Computed values

[PBEsol] ordered Na0.25Li0.75H2N (C2), at 1.5 GPa: lattice constant a = 7.321 Å, lattice constant b = 10.15 Å, lattice constant c = 4.761 Å, density = 1.360 g/cm³, mean distance to the nearest neighbour = 1.305 Å, shortest distance from N to its first shell of neighbours = 1.030 Å
[r²SCAN+D3(BJ)] Mo3ReS4Te4 (Pm), at 2 GPa: lattice constant a = 5.922 Å, lattice constant b = 3.268 Å, lattice constant c = 12.72 Å, density = 7.516 g/cm³, mean distance to the nearest neighbour = 2.511 Å, shortest distance from S to its first shell of neighbours = 2.386 Å
[PBE] ordered Si0.5Ge0.5 (Pmma): lattice constant a = 3.963 Å, lattice constant b = 3.973 Å, lattice constant c = 5.609 Å, density = 3.787 g/cm³, mean distance to the nearest neighbour = 2.410 Å
[PBEsol] CoZn (P-6m2): lattice constant a = 2.559 Å, lattice constant c = 4.110 Å, density = 8.857 g/cm³, mean distance to the nearest neighbour = 2.531 Å
[PBE] potassium yttrium gallium antimonide (KYGa2Sb2) (Pmm2): lattice constant a = 4.153 Å, lattice constant b = 4.292 Å, lattice constant c = 9.965 Å, density = 4.777 g/cm³, mean distance to the nearest neighbour = 2.909 Å, shortest distance from Ga to its first shell of neighbours = 2.599 Å
[PBE] intermetallic Hg3Ga (P63/mmc): lattice constant a = 6.758 Å, lattice constant c = 5.051 Å, density = 11.16 g/cm³, mean distance to the nearest neighbour = 3.169 Å
[LDA] thortveitite-type indium pyrosilicate, +1.5% biaxial strain in the (100) plane: lattice constant a = 6.489 Å, lattice constant b = 8.688 Å, lattice constant c = 4.775 Å, density = 5.040 g/cm³, mean distance to the nearest neighbour = 1.722 Å, shortest distance from In to its first shell of neighbours = 2.106 Å [experimental value: In2Si2O7 (C2/m): a = 6.626, b = 8.604, c = 4.707 Å (single crystal, 300 K, single-crystal X-ray diffraction, on the paper's own axes); unstrained In2Si2O7 (C2/m): density = 5112 kg/m³]
[PBE+D3(BJ)] vanadium tin sulfide (VSnS4) (P3m1), -2.25% biaxial strain in the (0001) plane: lattice constant a = 3.395 Å, lattice constant c = 11.56 Å, density = 4.287 g/cm³, mean distance to the nearest neighbour = 2.451 Å, shortest distance from Sn to its first shell of neighbours = 2.511 Å, longest distance from Sn to its first shell of neighbours = 2.512 Å
[LDA] ordered In0.8Ga0.2P (Cm), -1.5% biaxial strain in the (010) plane: lattice constant a = 13.26 Å, lattice constant b = 4.103 Å, lattice constant c = 9.805 Å, density = 4.885 g/cm³, mean distance to the nearest neighbour = 2.434 Å, shortest distance from In to its first shell of neighbours = 2.494 Å
[PBE] Hf2TiN3 (Immm), +0.8% biaxial strain in the (001) plane: lattice constant a = 3.183 Å, lattice constant b = 4.489 Å, lattice constant c = 9.401 Å, density = 11.05 g/cm³, mean distance to the nearest neighbour = 2.223 Å, shortest distance from Hf to its first shell of neighbours = 2.219 Å
[PBE] HfTi2C3 (C2/m), +2% uniaxial strain along [100]: lattice constant a = 10.64 Å, lattice constant b = 3.140 Å, lattice constant c = 8.911 Å, density = 7.684 g/cm³, mean distance to the nearest neighbour = 2.194 Å, shortest distance from Ti to its first shell of neighbours = 2.151 Å
[PBEsol] open-framework elemental silicon (Si24): lattice constant a = 3.825 Å, lattice constant b = 10.70 Å, lattice constant c = 12.65 Å, density = 2.163 g/cm³, mean distance to the nearest neighbour = 2.339 Å, shortest distance from Si to another atom = 2.335 Å [experimental value: a = 3.815, b = 10.684, c = 12.628 Å (single crystal, 100 K, single-crystal X-ray diffraction, on the paper's own axes), density = 2.163 g/cm³ (Si24)]